Calculated properties

monoclinic ordered Sb2S1.5Te1.5 (Cm), nanosheet, thickness 1 layer / HSE06@PBE / computed minimum direct band gap 1.296 eV
SnSi3 (P3m1), (11-20) surface, 8.1 Å film, hydrogen-capped / HSE06 hybrid DFT / computed minimum direct band gap 2.583 eV
α-germanium(II) sulfide, nanosheet, thickness 1 layer / DFT-LDA / computed minimum direct band gap 1.628 eV; vs expt.: bulk GeS (Pnma): smallest direct gap 1.6 eV (single crystal, room-temperature absorption)
monoclinic SnPtSe4 (P2/m) / optB88-vdW (remark: doubtful: the gap is so narrow that the bands may be crossed or inverted) / computed minimum direct band gap 0.358 eV